Calculated properties

1. Hf3Ta5N8 (space group Amm2): r²SCAN+SOC mean density of states in a window of roughly ±0.4 eV centred on EF 0.317 states/eV per atom
2. Cr2HfZr2S8 (space group C2/m): PBEsol+SOC mean density of states in a window of roughly ±0.4 eV centred on EF 0.372 states/eV per atom, largest local magnetic moment (spin contribution) 2.669 μB, magnitude of the largest atomic orbital magnetic moment 0.015 μB
3. UAu₂Sn (space group R3̄m): HSE06 hybrid DFT mean density of states in a window of roughly ±0.4 eV centred on EF 0.309 states/eV per atom, largest local magnetic moment (spin contribution) 2.547 μB
4. UCo2Ni2In (space group Imm2): v2-sregTM mean density of states in a window of roughly ±0.4 eV centred on EF 1.131 states/eV per atom
5. Cu2ZnSnS4 (space group Ama2), +0.8% uniaxial strain along [100]: r2SCAN meta-GGA mean density of states in a window of roughly ±0.4 eV centred on EF 0.277 states/eV per atom, ΔE vs. the undeformed cell 0.290 meV atom⁻¹, uniaxial stress (+ tensile, − compressive) 0.473 GPa
6. Hf₈Ir₄As₃P (space group Cm): HSE06 hybrid DFT mean density of states in a window of roughly ±0.4 eV centred on EF 0.388 states/eV per atom
7. Ag₁₂CuIn₃ (space group P4/mmm), +2.4% strain applied along the [110] axis: AM05 mean density of states in a window of roughly ±0.4 eV centred on EF 0.286 states/eV per atom
8. TaMo₆Cr (space group Cm): r2SCAN meta-GGA mean density of states in a window of roughly ±0.4 eV centred on EF 0.538 states/eV per atom, energy relative to the Cmmm ordering -5.872 meV atom⁻¹
9. Mn₂Pt₁₀AsP (space group I4/mmm), ferromagnetic order: r2SCAN meta-GGA mean density of states in a window of roughly ±0.4 eV centred on EF 0.429 states/eV per atom, spin polarisation of the electronic states near the Fermi level 22.02 %, largest local magnetic moment (spin contribution) 4.283 μB
10. C18H12AgS12 (space group P-1): optB88-vdW mean density of states in a window of roughly ±0.4 eV centred on EF 0.137 states/eV per atom
11. Co₆HfTaTiSi₆ (space group Fmm2): HSE03 mean density of states in a window of roughly ±0.4 eV centred on EF 0.338 states/eV per atom
12. Pt₃Ni₂CuAl₆ (space group Cmmm): DFT-LDA mean density of states in a window of roughly ±0.4 eV centred on EF 0.345 states/eV per atom
13. Au3Al (space group I4/mcm): HSE06 hybrid DFT mean density of states in a window of roughly ±0.4 eV centred on EF 0.196 states/eV per atom
14. NpGa3 (space group P4/mmm), +2.25% uniaxial strain along [110], other dimensions held: optB86b-vdW (remark: not the ground state) mean density of states in a window of roughly ±0.4 eV centred on EF 1.673 states/eV per atom, largest local magnetic moment (spin contribution) 3.502 μB; vs experiment: unstrained NpGa3 (Pm-3m): ordered moment = 1.5 μB (for Np, Mössbauer spectroscopy)
15. RuGaO4 (space group P21/c): rMS-RPBEl mean density of states in a window of roughly ±0.4 eV centred on EF 0.463 states/eV per atom, spin polarisation of the electronic states near the Fermi level -10.55 %, largest local magnetic moment (spin contribution) 0.728 μB
16. CeIr₃ (space group R3̄m), +1.6% strain applied along the [112̄0] axis: DFT (PBEsol) mean density of states in a window of roughly ±0.4 eV centred on EF 1.528 states/eV per atom, ΔE vs. the undeformed cell 1.718 meV atom⁻¹, uniaxial stress (+ tensile, − compressive) 2.440 GPa
17. Sn₄S₅Te₃ (space group P3m1), -2% strain applied along the [11̄00] axis: rev-vdW-DF2 mean density of states in a window of roughly ±0.4 eV centred on EF 0.372 states/eV per atom, ΔE vs. the undeformed cell 2.103 meV atom⁻¹, uniaxial stress (+ tensile, − compressive) -1.190 GPa
18. MgCoNi3O8 (space group R-3m): WC mean density of states in a window of roughly ±0.4 eV centred on EF 0.689 states/eV per atom
19. Al₃In₄N₄P₃ (space group Imm2): OFR2 mean density of states in a window of roughly ±0.4 eV centred on EF 0.066 states/eV per atom
20. Mo₃TiSe₄Te₄ (space group Pm): HSE06 hybrid DFT mean density of states in a window of roughly ±0.4 eV centred on EF 0.188 states/eV per atom
21. Fe₃PO₇ (space group R3m), same cell size and shape as Ni₃PO₇: vdW-DF2 mean density of states in a window of roughly ±0.4 eV centred on EF 0.682 states/eV per atom, spin polarisation of the electronic states near the Fermi level -22.26 %, largest local magnetic moment (spin contribution) 1.383 μB; vs experiment: Fe3PO7 (R3m): ordered moment = 4.14 μB (for Fe, at 4.5 K, by neutron diffraction, on a powder)
22. MnNi₂ (space group C2/m), +0.75% strain applied along the [010] axis: DFT (PBEsol) mean density of states in a window of roughly ±0.4 eV centred on EF 1.173 states/eV per atom, largest local magnetic moment (spin contribution) 2.745 μB, ΔE vs. the undeformed cell 0.350 meV atom⁻¹, uniaxial stress (+ tensile, − compressive) 1.610 GPa
23. Ag₃Cu₃Pt (space group Cmcm): DFT (PBEsol) mean density of states in a window of roughly ±0.4 eV centred on EF 0.297 states/eV per atom
24. TaSn₃Se₈ (space group P3̄m1), same cell size and shape as TaSn₃S₈: DFT-LDA mean density of states in a window of roughly ±0.4 eV centred on EF 0.207 states/eV per atom